Calculated properties

- ordered W₀.₅Mo₀.₅Te₂ (P6̄m2), Ta dopant on a Mo site (Ta_Mo), sublattice concentration 1/4: rev-vdW-DF2 a-axis length 3.559 Å, c-axis lattice parameter 13.93 Å, doped-site bond distance d_avg, averaged over the 6 nearest neighbours 2.768 Å, ΔV_atom/V_atom 0.210 %
- Hg₂ZnS₂Se (P3m1): PBE a-axis length 4.153 Å, c-axis lattice parameter 10.35 Å, density 6.552 g/cc, average nearest-neighbour interatomic distance 2.496 Å, minimum nearest-neighbour distance 2.342 Å
- VKRb₂F₆ (Fm3̄m): PBEsol a-axis length 8.785 Å; vs lab value: a = 8.855 Å (elpasolite, powder diffraction)
- Ga3AlSb4 (Pm): PBE a-axis length 10.46 Å, lattice constant b 4.387 Å, c-axis lattice parameter 10.46 Å
- diniobium pentoxide (Nb₂O₅) (Pmmn): r2SCAN a-axis length 3.821 Å, lattice constant b 12.93 Å, c-axis lattice parameter 3.970 Å, density 4.500 g/cc, average nearest-neighbour interatomic distance 1.857 Å, minimum nearest-neighbour distance 1.780 Å; vs lab value: Nb2O5 (phase not stated): density = 4.47 g/cm³ (theoretical (fully dense))
- rhombohedral chromic bromide: r2SCAN+rVV10 a-axis length 6.327 Å, c-axis lattice parameter 18.32 Å, density 4.575 g/cc, average nearest-neighbour interatomic distance 2.503 Å, mean spacing of neighbouring layers 6.108 Å; vs lab value: a = 6.27, c = 18.269 Å (rhombohedral layered, 300 K, hexagonal setting, X-ray powder diffraction), density = 4.75 g/cm³ (X-ray)
- WC-type NbN (P-6m2): r2SCAN a-axis length 2.953 Å, c-axis lattice parameter 2.877 Å, density 8.175 g/cc, average nearest-neighbour interatomic distance 2.230 Å, mean bond length at the Nb site for 6-fold coordination 2.230 Å; vs lab value: a = 2.95 Å (WC type, Nb-rich limit of homogeneity range); NbN (hexagonal): density = 8.4 g/cm³
- rock-salt lead monoselenide: PBE a-axis length 6.214 Å; vs lab value: a = 6.14 Å (powder, X-ray diffraction)
- ordered Ba₀.₅Sr₀.₅Bi₃ (P4/mmm): PBEsol a-axis length 5.006 Å, c-axis lattice parameter 10.18 Å, density 9.625 g/cc, average nearest-neighbour interatomic distance 3.534 Å, mean bond length at the Bi site for 12-fold coordination 3.560 Å
- Pd₃PtGe₄ (Pm): PBE a-axis length 5.812 Å, lattice constant b 3.659 Å, c-axis lattice parameter 6.272 Å
- HfMoCN (P3m1): PBEsol a-axis length 2.969 Å, c-axis lattice parameter 5.731 Å
- TaNbMo2C2 (P3m1), N substituting for C (next to 6 Mo), 8.33% N: LDA a-axis length 3.063 Å, c-axis lattice parameter 18.90 Å, doped-site bond distance d_avg, averaged over the 6 nearest neighbours 2.095 Å, ΔV_atom/V_atom -0.034 %
- InGaAl2O6 (R3), Ge substituting for Al (site 1 of 2), 1 in 8: PBE a-axis length 5.083 Å, c-axis lattice parameter 13.83 Å, doped-site bond distance d_avg, averaged over the 6 nearest neighbours 1.968 Å, ΔV_atom/V_atom 1.992 %
- Ga₄ZnCdO₈ (F4̄3m), Ge dopant on a Ga site (Ge_Ga), sublattice concentration 1/8: PBEsol a-axis length 8.542 Å, doped-site bond distance d_avg, averaged over the 6 nearest neighbours 1.954 Å, ΔV_atom/V_atom 1.402 %
- PdRb₂C₂ (P3̄m1), P dopant on a C site (P_C), doped at 1 in 12, biaxially strained by -0.75% in the (0001) plane: PBE a-axis length 5.415 Å, c-axis lattice parameter 5.401 Å, average nearest-neighbor distance at the doped site 1.621 Å, ΔV_atom/V_atom 1.872 %
- rock-salt scandium(III) nitride: PBE a-axis length 4.506 Å, density 4.280 g/cc, average nearest-neighbour interatomic distance 2.253 Å, minimum nearest-neighbour distance 2.253 Å; vs lab value: a = 4.502 Å (rocksalt), density = 4.21 g/cm³ (cubic, theoretical density)